Calculated properties

formula	symmetry	case	lab value	functional	result
GeH4	P2_12_12_1	-	-	r2SCAN+rVV10	magnetic moment 0.0 μB/atom
BaLu2F8	C2/c	-	-	PBE0	average volume per atom 15 Å3/atom
NbBr4	C2/m	-	NbBr4 (orthorhombic): density 4.77 g/cm³ (X-ray density)	r2SCAN meta-GGA	volumetric mass density 4.43 g/cc; decomposition energy (negative if stable) -11 meV per atom; crystal binding energy relative to isolated atoms 3.42 eV/atom
H2SCl2O4	Cm	-	-	r2SCAN+D4	magnetic moment 0.0 μB/atom
MnSO4	Cmcm	-	formation enthalpy -1064 kJ/mol (298 K)	r2SCAN+U	formation energy from the elements -1.8 eV/atom
KPt2S3	R-3m	-	KPt2S3 (phase not stated): density 6.44 g/cm³ (288 K)	r2SCAN meta-GGA	volumetric mass density 6.27 g/cc; decomposition energy (negative if stable) -49 meV per atom; crystal binding energy relative to isolated atoms 4.32 eV/atom
(C3H10N)(BF4)	P2_1/m	-	volume 8.81 Å³/atom (100 K, diffraction)	r2SCAN+rVV10	average volume per atom 8 Å3/atom
BaMgP2Se6	P312	-	-	PBE+D3	calculated bandgap 1.8 eV
V3TeCl4	Cm	-	-	r2SCAN meta-GGA	average volume per atom 23 Å3/atom
Chevrel-phase Mo3Se4	-	spin polarisation off	-	r2SCAN meta-GGA	G-modulus 21 GPa; Young's modulus E 51 GPa
LuZrH3	R-3m	-	-	r2SCAN meta-GGA	average volume per atom 11 Å3/atom
TiFe4Si3	Im-3m	-	-	r2SCAN meta-GGA	calculated lowest direct bandgap 0.86 eV
Zr5Sn3C	P6_3/mcm	-	-	r2SCAN meta-GGA	formation energy from the elements -0.8 eV/atom
TaV3Ru2B4	Amm2	-	-	r2SCAN meta-GGA	G-modulus 153 GPa; Young's modulus E 387 GPa
Al3PSe3	Pc	-	-	HSE06 hybrid DFT	magnetic moment 0.0 μB/atom
ordered YSb0.5As0.5	R-3m	compare: mixture	-	RPBE against the same mixture	RPBE formation energy with respect to the mixture of competing phases 18 meV per atom